* PtRuO4 (Cmmm), ε_[010] = +1%, uniaxial: PBE density of electronic states g(E) within roughly 0.2 eV on either side of the Fermi level 0.612 states/eV per atom
* Ni3Fe2Mn (C2/m): PBE density of electronic states g(E) within roughly 0.4 eV on either side of the Fermi level 1.021 states/eV per atom, electron spin polarization in an energy window around EF 5.73 %, largest on-site spin moment 2.737 Bohr magnetons
* SiO2 (C2221): PBEsol atomic volume 14 Å^3/atom [experiment: volume 15.08 Å³/atom (diffraction)]
* Fe2Co2Ni (I4mm): MACE-MPA-0 (machine-learned potential) GH 52.33 GPa, polycrystalline Young's modulus (Hill) 140.8 GPa, elastic constant C11 265.4 GPa, elastic constant C12 49.95 GPa, elastic constant C13 134.8 GPa, elastic constant C33 192.0 GPa
* ZrHfS2Se2, atomically thin sheet, biaxial in-plane strain ε = -0.75%: PBE0@PBE theoretical VBM–CBM gap 2.1 eV
* Sn5Si9 (R3m), ε_[11-20] = +1.2%, uniaxial: PET-OMAD-S (machine-learned potential) atomic volume 25 Å^3/atom
* SnVS4 (P3m1), AFM, alternating (0001) planes: PBE+D3(BJ) net magnetization 0.0 μ_B/atom
* GeSiO4 (C2), +3% biaxial strain in the (010) plane: PBE longest O bond length in the first coordination shell 1.774 angstrom, (010) out-of-plane strain -0.300 %
* ordered SnSe0.25S0.75 (Pm-3m), in the Pb4SeS3 lattice: MACE-MPA-0 (machine-learned potential) (remark: without LO-TO splitting) highest optical phonon frequency at Γ 93 cm^-1
* Ti2PbSrO6 (Pmm2), at p = 16 GPa: PBE atomic volume 11 Å^3/atom
* CuPdCo (P-3m1), biaxially strained by +1.5% in the (0001) plane: SevenNet-0 (machine-learned potential) strain energy per atom 5.053 meV per atom, half-trace of the in-plane stress tensor (compression negative) 3.909 GPa
* CdCaGeP2 (P63mc), ε_[11-20] = +2%, uniaxial: PBEsol unit cell dimension a 3.941 angstrom, c lattice constant 16.62 angstrom, ρ 4.197 g/cc, mean nearest-neighbour distance 2.566 angstrom, minimum first-shell distance around Cd 2.510 angstrom, longest Cd bond length in the first coordination shell 2.648 angstrom
* Al2LuLaO6 (I-42m), ε_[110] = +1%, uniaxial: PBE unit cell dimension a 5.326 angstrom, c lattice constant 7.556 angstrom, ρ 7.186 g/cc, mean nearest-neighbour distance 2.007 angstrom, minimum first-shell distance around La 2.488 angstrom, longest La bond length in the first coordination shell 2.915 angstrom
* InSc2N3 (C2/m), biaxially strained by +1.6% in the (001) plane: LDA theoretical VBM–CBM gap 0.8 eV
* Al3NP2 (P3m1): MACE-MPA-0 (machine-learned potential) elastic constant C44 36.31 GPa, VRH Poisson's ratio 0.326, Vickers hardness predicted by an empirical model 5.928 GPa, longitudinal wave speed cL in a polycrystal 7.760 km/s, vt (polycrystal) 3.940 km/s, ΘD (elastic) 509.6 K
* TiHfScNaO6 (F-43m): r²SCAN me* 0.76 m_0
* Ir3La (R-3m), biaxially strained by -1.6% in the (0001) plane: PBE (remark: doubtful: the average over energy may be far from the value at the Fermi level itself, and can even change the other way) density of electronic states g(E) within roughly 0.4 eV on either side of the Fermi level 0.857 states/eV per atom
* Sc5BiSe2Te7, atomically thin sheet: LAK (remark: doubtful) ionization potential (IP) 5.9 eV
* ZrMoS5 (Pm), at 2 GPa: PBE (remark: doubtful: the cell's symmetry or starting geometry may have kept it from a lower structure) longest Mo bond length in the first coordination shell 2.513 angstrom, relative change in volume ΔV/V0 -5.188 %
* In2CdAg2S5 (P3m1): LDA (remark: doubtful) density of electronic states g(E) within roughly 0.4 eV on either side of the Fermi level 0.385 states/eV per atom
* Ti (titanium) (P6/mmm), (11-20)-plane biaxial strain: +1.6%, cell clamped out of plane: MACE-MPA-0 (machine-learned potential) (remark: without LO-TO splitting) highest optical phonon frequency at Γ 169 cm^-1
* Pt3PdCo3 (R3): PET-OMat-S (machine-learned potential) bulk modulus K 171 GPa
* Ni15Mo2Eu2 (R-3m): PBE+U unit cell dimension a 8.436 angstrom, c lattice constant 12.36 angstrom
* Ru2FeTa (Fm-3m): PBEsol net magnetization 1.1 μ_B/atom